DFT results

Compound & Space group & Case & observed & Functional & Calculated minimum direct band gap [eV] \\
\hline
PtTeBr2 & #11 & - & - & r²SCAN+rVV10 & 1.624 \\
Mg5ZnO6 & R32 & -0.5% biaxial strain in the (0001) plane & - & M06-SX & 4.901 \\
Ca2HgO2Cl2 & #12 & - & - & HSE & 5.113 \\
Ca3Al2Te6 & #146 & - & - & GGA-PBEsol & 0.974 \\
Hf3N4 & #12 & -2.25% biaxial strain in the (001) plane & unstrained Hf3N4 (I-43d): band gap = 1.8 eV (at an unstated temperature, by x-ray absorption and emission) & HSE & 1.833 \\
α-MoO3 & #62 & - & MoO3 (orthorhombic alpha-MoO3, Pnma): smallest direct gap = 3.2 eV (nanostructure, diffuse reflectance spectroscopy) & HSE12s+SOC & 1.088 \\
MgSiO3 post-perovskite & #63 & -2% uniaxial strain along [010] & unstrained MgSiO3 (enstatite, Pbca): band gap = 8.8 eV (300 K, normal-incidence specular reflectance) & RS-DDH & 8.462 \\
Zr3N4 & #12 & - & Zr3N4 (cubic (c-Zr3N4), I-43d): band gap = 1.6 eV & optB86b-vdW & 0.880 \\